First-principles data

Compound & Symmetry & System & experimental value & Functional & Remark & Result \\
\hline
SrCoCdGa$_2$ & P4/mmm, no. 123 & fixed SrCoZnGa$_2$ cell & - & TM & - & density of states within about 0.2 eV of the Fermi level 0.693 states/eV per atom; spin polarisation near the Fermi level -2.22 %; largest spin moment on one atom 0.138 μB \\
ZrPo & P6$_3$/mmc, no. 194 & - & - & r2SCAN & without LO-TO splitting & top optical phonon 167 cm⁻¹ \\
Sc$_2$C & P$\bar{3}$m1, no. 164 & under 8 GPa & - & HSE06 & - & density of states within about 0.2 eV of the Fermi level 0.459 states/eV per atom; mean Fermi velocity 2.711 10⁵ m/s \\
V$_2$Hf$_2$S$_5$Se$_3$ & Pm, no. 6 & - & - & rev-vdW-DF2 & - & volume 20.5 Å³ per atom \\
LaNiGe & P63/mmc & - & - & PET-OMat-S (machine-learned potential) & - & lowest optical phonon at the zone centre (negative if imaginary) 70.66 cm⁻¹ \\
CH$_3$N$_3$O$_2$S & P$\bar{1}$, no. 2 & uniaxial [001] strain of +2% & - & HSE06+D3 & - & theoretical band gap 5.80 eV \\
GaB4As3P2 & R3m & - & - & PET-OMat-S (machine-learned potential) & - & energy of formation -0.05 eV per atom \\
orthorhombic perovskite SrMoO$_3$ & Imma, no. 74 & +0.8% biaxial strain parallel to (001) & - & PBEsol+DMFT & - & largest lasting moment of a d shell in the paramagnet 0.500 μB; largest instantaneous moment of a d shell 1.767 μB; mass enhancement of the quasiparticles 1.523 \\
PtAgCuAl & Pmmm, no. 47 & - & - & LDA & - & lowest optical phonon at the zone centre (negative if imaginary) 94.73 cm⁻¹ \\
AlH3 & R-3c & at 20 GPa & - & PBEsol & without LO-TO splitting & top optical phonon 2061 cm⁻¹ \\
2H-YCuO$_2$ & P6$_3$/mmc, no. 194 & - & - & HSE06+BSE & - & median energy of the optical transitions 6.418 eV \\
Sc$_3$Hf$_2$ZrRu$_3$Ir$_3$ & Imm2, no. 44 & -1.5% biaxial strain parallel to (010) & - & PBEsol & - & volume 16.2 Å³ per atom \\
Ca3LaNP2 & Immm & - & - & MACE-MPA-0+D3(BJ) (machine-learned potential) & without LO-TO splitting & top optical phonon 438 cm⁻¹ \\
Ag2Au6GeSb & C2 & on the lattice of Ag2Au6InSb & - & HISS & - & theoretical band gap 0.00 eV \\
IrGa$_4$Al & I4/mcm, no. 140 & -2.4% biaxial strain parallel to (001) & - & N12 & - & volume 15.6 Å³ per atom \\
NbAs6O12 & R-3 & - & - & PBEsol & - & energy of formation -1.48 eV per atom \\
InAl$_2$N$_2$As & P3m1, no. 156 & - & - & PBEsol & - & energy of formation -0.76 eV per atom \\
Cs4In4Po3Te & Cm & - & - & PET-MAD-S 1.6 (machine-learned potential) & - & lowest optical phonon at the zone centre (negative if imaginary) 28.27 cm⁻¹ \\
La$_4$N$_2$O$_3$ & C2/m, no. 12 & +1.6% biaxial strain parallel to (001) & - & HSE06 & - & lattice constant a 12.38 Å; lattice constant b 3.742 Å; lattice constant c 9.313 Å; density 5.971 g/cm³; mean distance to the nearest neighbour 2.405 Å; shortest distance from N to its first shell of neighbours 2.330 Å \\
Co & Fm-3m & -2% uniaxial strain along [001] & Co (cubic close-packed (fcc), nanocrystalline, Fm-3m): ordered moment 1.8 μB (film, 21.6 nm, for Co, 300 K, SQUID magnetometry) & LDA & - & density of states within about 0.2 eV of the Fermi level 1.338 states/eV per atom; mean Fermi velocity 3.315 10⁵ m/s; spin polarisation near the Fermi level -45.15 %; largest spin moment on one atom 1.478 μB; energy relative to the unstrained cell 2.907 meV/atom; uniaxial stress, positive in tension -4.196 GPa \\
K$_2$CdZnF$_6$ & Fm$\bar{3}$m, no. 225 & fixed Rb$_2$CdZnF$_6$ cell & - & MN12-SX & - & theoretical smallest direct gap 5.349 eV \\
Ag$_3$TaS$_3$Te & R3m, no. 160 & - & - & M08-HX & - & theoretical band gap 4.69 eV \\
LaY$_3$Ag$_2$ & P4/mmm, no. 123 & uniaxial [110] strain of +3.6% & - & BEEF-vdW & - & density of states within about 0.2 eV of the Fermi level 1.271 states/eV per atom; energy relative to the unstrained cell 6.338 meV/atom; uniaxial stress, positive in tension 1.999 GPa \\
VCrPt$_6$ & P4/mmm, no. 123 & - & - & PBEsol & - & energy of formation -0.36 eV per atom \\